First-principles data

## MgVP4O12 in C2/c, no. 15
r2SCAN+U and HSE06 results
ion-clamped dielectric constant: 2.54
ionic part of the relative permittivity: 2.58
index of refraction: 1.59
n_max − n_min: 0.018
electronic zero-frequency reflectivity R(0): 0.052
high-frequency polarizability α_∞: 17.6 Å³ per formula unit

## cuprous chromite in P6_3/mmc, no. 194
r2SCAN+U and HSE06 results
ion-clamped dielectric constant: 5.61
ionic part of the relative permittivity: 2.82
index of refraction: 2.37
n_max − n_min: 0.272
electronic zero-frequency reflectivity R(0): 0.165
high-frequency polarizability α_∞: 6.30 Å³ per formula unit

## BaB2S3O13 in Pnma
hybrid DFT (HSE06) results
ion-clamped dielectric constant: 2.44
index of refraction: 1.56
n_max − n_min: 0.027
electronic zero-frequency reflectivity R(0): 0.048
high-frequency polarizability α_∞: 18.6 Å³ per formula unit

## YCuSe2 in C2/m, no. 12
DFT (r2SCAN) results
ion-clamped dielectric constant: 8.20
ionic part of the relative permittivity: 6.11
index of refraction: 2.86
n_max − n_min: 0.098
electronic zero-frequency reflectivity R(0): 0.233
high-frequency polarizability α_∞: 15.6 Å³ per formula unit

## samarium orthoantimonate in P2_1/c, no. 14
DFT (r2SCAN) results
ion-clamped dielectric constant: 4.11
ionic part of the relative permittivity: 10.6
index of refraction: 2.03
n_max − n_min: 0.056
electronic zero-frequency reflectivity R(0): 0.115
high-frequency polarizability α_∞: 9.46 Å³ per formula unit

## La3(SeO3)4F in P6_3mc, no. 186
hybrid DFT (HSE06) results
ion-clamped dielectric constant: 2.83
index of refraction: 1.68
n_max − n_min: 0.013
electronic zero-frequency reflectivity R(0): 0.065
high-frequency polarizability α_∞: 33.2 Å³ per formula unit

## NaSO2 in P2/c, no. 13
hybrid DFT (HSE06) results
ion-clamped dielectric constant: 2.77
index of refraction: 1.67
n_max − n_min: 0.316
electronic zero-frequency reflectivity R(0): 0.062
high-frequency polarizability α_∞: 5.25 Å³ per formula unit

## YScN2 in P4/mmm, no. 123
hybrid DFT (HSE06) results
ion-clamped dielectric constant: 8.42
index of refraction: 2.90
n_max − n_min: 0.032
electronic zero-frequency reflectivity R(0): 0.238
high-frequency polarizability α_∞: 8.93 Å³ per formula unit

## gamma-MgH2 in Pbcn
hybrid DFT (HSE06) results
ion-clamped dielectric constant: 3.75
index of refraction: 1.94
n_max − n_min: 0.024
electronic zero-frequency reflectivity R(0): 0.102
high-frequency polarizability α_∞: 3.38 Å³ per formula unit
lab value: MgH2 (alpha, rutile type, P42/mnm): refractive index = 1.96 (at 589.3 nm, along c, optical measurement)

## FeS6F2 in P-1, no. 2
r2SCAN+rVV10 and HSE06 results
remark: has imaginary modes
ion-clamped dielectric constant: 4.31
index of refraction: 2.07
n_max − n_min: 0.413
electronic zero-frequency reflectivity R(0): 0.122
high-frequency polarizability α_∞: 20.8 Å³ per formula unit
maximum polar LO phonon wavenumber: 553 cm⁻¹

## Bi4Te3S3 in R3m
r2SCAN and r2SCAN+rVV10 results
ion-clamped dielectric constant: 16.8
ionic part of the relative permittivity: 48.8
index of refraction: 4.10
n_max − n_min: 0.962
electronic zero-frequency reflectivity R(0): 0.370
high-frequency polarizability α_∞: 60.8 Å³ per formula unit

## AgCuAl2Te4 in I-4, no. 82
hybrid DFT (HSE06) results
ion-clamped dielectric constant: 7.55
index of refraction: 2.75
n_max − n_min: 0.007
electronic zero-frequency reflectivity R(0): 0.218
high-frequency polarizability α_∞: 37.4 Å³ per formula unit